DFT results

GeSi3 [P3m1], -2.4% biaxial strain in the (0001) plane; HSE06; calculated bandgap energy: 0.87 eV
Sn₃Ge₂SiN₈ [R3m, no. 160], external pressure of 1.5 GPa; PET-OMat-S (machine-learned potential); atomic volume: 11.5 Å³/atom
Ag₂PS₄ [I4̄2m, no. 121]; r²SCAN+D3(BJ)-ATM; N(E) within ~0.2 eV of E_F: 0.431 states/eV per atom
NaAgYInI₆ [R3, no. 146], biaxially strained by +2% in the (0001) plane, cell otherwise fixed; PET-MAD-S 1.6 (machine-learned potential) (remark: without LO-TO splitting); highest Γ-point phonon frequency: 152 cm^-1
Al2TeSe4 [I4/m]; r2SCAN; volumetric mass density: 4.381 g/cc; mean nearest-neighbour distance: 2.475 Å; cell length a: 7.693 Å; unit-cell edge length c: 6.372 Å; avg. distance from Se to its 3 NNs: 2.556 Å; avg. distance from Te to its 3 NNs: 2.841 Å
InB3N4 [P-43m]; SevenNet-0 (machine-learned potential); estimated Vickers hardness (empirical correlation): 13.66 GPa; speed of sound (longitudinal, polycrystalline): 9.262 km/s; polycrystalline shear wave velocity: 4.194 km/s; Debye temperature from elastic constants: 698.0 K
CaCrMnP₂ [I4̄m2, no. 119]; PET-OMat-S (machine-learned potential); polycrystalline shear modulus in the Voigt-Reuss-Hill approximation: 51.98 GPa; E_Hill: 118.4 GPa; single-crystal elastic constant C11: 161.7 GPa; single-crystal elastic constant C12: 55.30 GPa; single-crystal elastic constant C13: 32.58 GPa; single-crystal elastic constant C33: 42.92 GPa
MgScIrPt [F4̄3m, no. 216]; SCAN+rVV10; atomic volume: 15.5 Å³/atom
Pb₂HgSn₃Se₆ [C2/m, no. 12], uniaxial [010] strain of -3%, laterally clamped; ωB97X; calculated bandgap energy: 4.22 eV
MnGaSn [I4mm, no. 107], +1.5% equibiaxial strain in (001); HSE06; calculated bandgap energy: 0.00 eV
CaMgAgAuZn [C2221]; PBEsol; lowest optical-branch frequency at the BZ center (negative for an imaginary mode): 29.77 cm^-1
HfPbO₄ [I4̄m2, no. 119], at the lattice parameters of HfSnO₄; r2SCAN; mean nearest-neighbour distance: 2.044 Å; ⟨d⟩ from the Pb site to its 6 NNs: 2.107 Å
CuAlBr₄ (cuprous aluminum tetrabromide) [I4̄, no. 82]; SOGGA; average electron effective mass: 0.33 m_0
BaMg₄Ge₂Si [P4/mmm, no. 123]; HSE06; calculated bandgap energy: 0.00 eV
MnCoAl [P4/nmm, no. 129]; PBEsol; calculated bandgap energy: 0.00 eV
Zr₂Si (dizirconium silicide) [I4/mcm, no. 140], -0.8% equibiaxial strain in (001); mBEEF; N(E) within ~0.2 eV of E_F: 0.482 states/eV per atom; ΔE vs. the undeformed cell: 2.237 meV per atom; ⟨σ_∥⟩ (tension positive): -2.163 GPa
BeHg₂MgTe₄ [I4̄, no. 82]; r2SCAN; atomic volume: 31.3 Å³/atom
Ti₅Cr [P1̄, no. 2]; OFR2; enthalpy of formation: 0.08 eV atom⁻¹
GeBiTe₃ [R3̄, no. 148]; HSE06+D3(BJ); lowest optical-branch frequency at the BZ center (negative for an imaginary mode): 31.57 cm^-1
D019 Fe3Sn [P63/mmc], -0.5% uniaxial strain along [1-100]; r2SCAN; atomic volume: 14.1 Å³/atom [experiment: unstrained Fe3Sn (P63/mmc): volume 13.98 Å³/atom (diffraction)]
Ir₄NiAu [P4/mmm, no. 123]; r2SCAN; enthalpy of formation: 0.17 eV atom⁻¹
AlP (aluminium phosphide) [P4₂/mnm, no. 136]; HSE06 (remark: doubtful: it includes the strain energy of another functional's geometry); enthalpy of formation: -0.67 eV atom⁻¹ [experiment: AlP (F-43m): formation enthalpy -39.3 kcal/mol (298 K)]
LaYTl₂S₄ [P2/m, no. 10], biaxially strained by +2.4% in the (001) plane, cell otherwise fixed; PBEsol (remark: without LO-TO splitting); highest Γ-point phonon frequency: 251 cm^-1
wurtzite CdS [P63mc], -1% uniaxial strain along [0001]; LC-ωPBE; calculated bandgap energy: 7.09 eV [experiment: unstrained CdS (P63mc): band gap 2.42 eV (bulk)]